PBEsol gives NaLiSbNbS6 [R3] an average electron effective mass of 0.32 mₑ.
PBE+U predicts that GaNiK2F7 [Imma] has a cell length a of 7.577 Å, a b-axis length of 10.60 Å and a c-axis lattice parameter of 8.018 Å.
HSE06 predicts that ordered In0.5Al0.5P0.5As0.5 [Pmm2] has a computed Eg (direct) of 1.758 eV.
PBEsol predicts that a 2D sheet of WSSe has a computed electronic band gap of 1.70 eV.
PBEsol predicts that B5N2P3 [Imm2] (+1% biaxial strain in the (010) plane) has a mean atomic volume of 9.3 Å³/atom.
PBEsol gives NiPtCo2Fe2 [Amm2] (+1.2% biaxial strain in the (010) plane) a net magnetic moment μ of 1.59 Bohr magnetons per atom.
PBE gives BaPbTi2O6 [Amm2] (+1.5% biaxial strain in the (001) plane) an average electron effective mass of 0.90 mₑ.
PBE+D3(BJ) gives HfSSe [Pm] (-1.5% biaxial strain in the (001) plane) a cell length a of 6.230 Å, a b-axis length of 3.604 Å, a c-axis lattice parameter of 11.95 Å, a volumetric mass density of 7.167 g cm⁻³, a mean nearest-neighbour distance of 2.565 Å and a min. Se–1NN distance of 2.637 Å.
r2SCAN+rVV10 gives L12 Fe3Pd (spins ferromagnetic) a net magnetic moment μ of 2.30 Bohr magnetons per atom.
LDA gives ordered Hf0.5Zr0.25Ti0.25O2 [P-4m2] a cell length a of 3.905 Å, a c-axis lattice parameter of 10.24 Å, a volumetric mass density of 6.639 g cm⁻³, a mean nearest-neighbour distance of 1.997 Å and a min. Zr–1NN distance of 2.032 Å.
GLLB-SC predicts that ordered Ge0.5Si2.5N4 [Pm] (-4.5% biaxial strain in the (001) plane) has a computed electronic band gap of 6.27 eV.
MACE-MPA-0 (machine-learned potential) gives Ti6CN5 [C2/m] (remark: without LO-TO splitting) a highest phonon wavenumber at q = 0 (without LO–TO splitting) of 640 cm-1.
PBEsol predicts that SnCsBr2I [Amm2] (-1% uniaxial strain along [001]) has a cell length a of 6.186 Å, a b-axis length of 8.184 Å, a c-axis lattice parameter of 8.054 Å, a volumetric mass density of 4.384 g cm⁻³, a mean nearest-neighbour distance of 3.146 Å and a min. Cs–1NN distance of 4.027 Å.
PET-OMAD-S (machine-learned potential) gives ordered SnS0.125Te0.875 [Pmmm] a mean atomic volume of 30.1 Å³/atom.
PBE gives LiNiLa [P-62m] (-3.6% uniaxial strain along [0001]) a mean atomic volume of 20.6 Å³/atom.
RPBE gives ZrSnO3 [Pm-3m] (started as Pmmm) a mean atomic volume of 14.8 Å³/atom.
PBEsol predicts that Na3N [P63/mmc] (remark: doubtful: the cell is unstable against strain in DFT) has an elastic stiffness c11 of 35.40 GPa, an elastic stiffness c12 of 41.70 GPa, an elastic stiffness c13 of 14.73 GPa, an elastic stiffness c33 of 81.60 GPa, an elastic stiffness c44 of 12.08 GPa and a modulus of rigidity (Hill average) of 10.82 GPa.
rev-vdW-DF2 gives a sheet of SnSe2 (on the lattice of SnS2) (remark: without LO-TO splitting) a highest phonon wavenumber at q = 0 (without LO–TO splitting) of 264 cm-1.
PBEsol gives InRbBr4 [P2_1/c] a computed electronic band gap of 1.87 eV.
MEAM (force field) gives MnCo3 [Pm-3m] (+0.5% biaxial strain in the (001) plane) a total energy per atom referenced to zero strain of 0.397 meV/atom and an average in-plane stress (tensile positive) of 1.129 GPa.
PBE gives Ga2In2NAs3 [Pm] (+1% biaxial strain in the (100) plane, other dimensions held) a total energy per atom referenced to zero strain of 2.036 meV/atom and an average in-plane stress (tensile positive) of 1.398 GPa.
PBEsol predicts that In2GeSiO7 [Cm] (+1.6% biaxial strain in the (100) plane) has a cell length a of 6.490 Å, a b-axis length of 8.910 Å, a c-axis lattice parameter of 4.926 Å, a volumetric mass density of 5.279 g cm⁻³, a mean nearest-neighbour distance of 1.771 Å and a min. Ge–1NN distance of 1.763 Å.
vdW-DF-C09 gives Lu2YLaO6 [R32] a directionally averaged hole effective mass (harmonic mean) of 0.876 mₑ.
PET-MAD-S 1.6 (machine-learned potential) predicts that rhombohedral TiBaO3 [R3m] (-1.5% uniaxial strain along [0001]) has a mean atomic volume of 12.9 Å³/atom. When unstrained TiBaO3 (R3m) is measured, the volume is 12.83 Å³/atom (diffraction).